compound; symmetry; method; remark; volume [A^3/atom]; experimental value
cubic barium zirconate; -; revPBE; -; 15.4; volume 14.73 Å³/atom (diffraction)
CdCl2-type NiI2; R-3m; RPBE; -; 40.0; -
rhombohedral vanadium(III) oxide; -; rVV10; -; 10.1; volume 9.88 Å³/atom (diffraction)
CaFeSi2O6; C2/c; HSEsol; -; 11.0; volume 11.35 Å³/atom (diffraction)
Na₂CdGe₂S₆; Cc, No. 9; DFT (r2SCAN); -; 24.5; volume 23.99 Å³/atom (296 K, diffraction)
Ba₄Ga₄SnSe₁₂; P4̄2₁c, No. 114; vdW-DF2; -; 32.4; volume 28.69 Å³/atom (153 K, diffraction)
Eu₃Fe₅O₁₂ garnet; -; PBE+U; -; 12.6; volume 12.20 Å³/atom (diffraction)
tetragonal WSi2; I4/mmm; PET-OMATPES (a learned potential that was trained on r2SCAN), at its own relaxed structure and not DFT's; -; 13.4; volume 13.48 Å³/atom (diffraction)
lead sesquioxide (Pb₂O₃); P2₁/c, No. 14; DFT-PBEsol; -; 15.5; volume 15.28 Å³/atom (diffraction)
β-potassium chromate; -; DFT-PBE; -; 17.8; volume 16.84 Å³/atom (diffraction)
SrMgF4; P21; r2SCAN+D4; -; 13.1; volume 13.31 Å³/atom (298 K, diffraction)
KEuGeS4; P21; PBE0; -; 26.6; volume 25.33 Å³/atom (167 K, diffraction)
covellite copper monosulfide; P6₃/mmc, No. 194; DFT-PBE; -; 17.2; volume 16.96 Å³/atom (295 K, diffraction)
Ag₂In₂GeSe₆; Cc, No. 9; DFT-PBE; -; 27.8; volume 25.76 Å³/atom (diffraction)
Ba₂V₄Te₃O₁₈; C2/c, No. 15; revPBE; it relaxed far from the starting structure; 17.7; volume 15.09 Å³/atom (293 K, diffraction)
D024 TiNi₃; -; vdW-DF-cx; -; 11.3; volume 11.67 Å³/atom (diffraction)
orthorhombic iodine; -; SCAN; -; 43.0; volume 42.63 Å³/atom (diffraction)
graphite (C); P63/mmc; DFT (LDA); -; 8.6; volume 8.82 Å³/atom (diffraction)
farringtonite Mg3(PO4)2; P21/c; PET-OMat (a learned potential that was trained on PBE), at its own relaxed structure and not DFT's; -; 12.7; volume 12.24 Å³/atom (296 K, diffraction)
diyttrium carbide electride; R3̄m, No. 166; HSE06+D3; -; 22.0; volume 22.71 Å³/atom (diffraction)
Ti₂Ag; I4/mmm, No. 139; r2SCANh; -; 17.0; -
EuZnGeS₄; Fddd, No. 70; DFT-PBE; -; 23.0; volume 23.04 Å³/atom (296 K, diffraction)
sulvanite Cu3NbSe4; P-43m; DFT (LDA); -; 20.9; -
cerium tetraboride (CeB₄); P4/mbm, No. 127; r2SCAN+D3; -; 10.4; volume 10.64 Å³/atom (diffraction)